According to TPSS, TiZr2WSi4 [Pmm2] has a N(E) within ~0.2 eV of EF of 0.446 states/eV per atom. At the DFT-PBE level, Sr₂MgWS₆ [#87] (remark: doubtful: the gap is so narrow that the bands may be crossed or inverted) shows a calculated minimum vertical band gap of 0.462 eV. At the MACE-MPA-0 (machine-learned potential) level, AgBGe [#194] (remark: doubtful: it relaxed to a cell whose proportions differ from the given one's by over 8%) shows a lowest Γ-point phonon frequency excluding acoustic modes (imaginary reported as negative) of -62.06 cm-1. According to DFT-PBE, MnB₂ZrO₆ [#148] (at the lattice parameters of MgB₂ZrO₆) has a maximum site-projected spin moment of 4.485 μB. According to DFT-PBE, antifluorite sodium sulfide [#225] has a mean atomic volume of 23.5 Å³/atom. In the lab, Na2S (Fm-3m) shows a volume of 23.39 Å³/atom (diffraction). According to MACE-MPA-0+D3(BJ) (machine-learned potential), LaYAl2O6 [R32] has a heat of formation of -3.56 eV atom⁻¹. At the MACE-MPA-0 (machine-learned potential) level, YScGa₄N₆ [#8] (+2.4% equibiaxial strain in (001), other strain components zero) shows an E_strained − E_unstrained of 13.55 meV/atom and a half-trace of the in-plane stress tensor (compression negative) of 6.571 GPa. According to HSE06@PBE, Y₂GaBN₄ [#156] (under 3 GPa pressure) has a calculated VBM–CBM gap of 1.61 eV. According to DFT-PBE, HfTiMo₂CN₃ [#156] (+3.6% strain along [11̄00], no Poisson relaxation) has a N(E) within ~0.2 eV of EF of 0.699 states/eV per atom, an E_strained − E_unstrained of 17.36 meV/atom and a stress along the uniaxial loading direction (positive for tension) of 14.53 GPa. At the MACE-MPA-0 (machine-learned potential) level, Sr₂FeNiO₆ [#123] shows a lowest Γ-point phonon frequency excluding acoustic modes (imaginary reported as negative) of 89.80 cm-1. At the DFT-PBEsol level, rutile (titanium dioxide) (sheared by +1.5% between the [100] and [001] axes) (remark: doubtful) shows a lowest Γ-point phonon frequency excluding acoustic modes (imaginary reported as negative) of 68.90 cm-1. At the DFT-r2SCAN level, CSi₂ [#164] shows a theoretical density of 2.473 g/cm3, a nearest-neighbor distance averaged over all atoms of 1.996 angstrom, an a-axis lattice constant of 3.537 angstrom, a lattice parameter c of 8.452 angstrom and an avg. NN distance at the C site (4 neighbors) of 2.039 angstrom.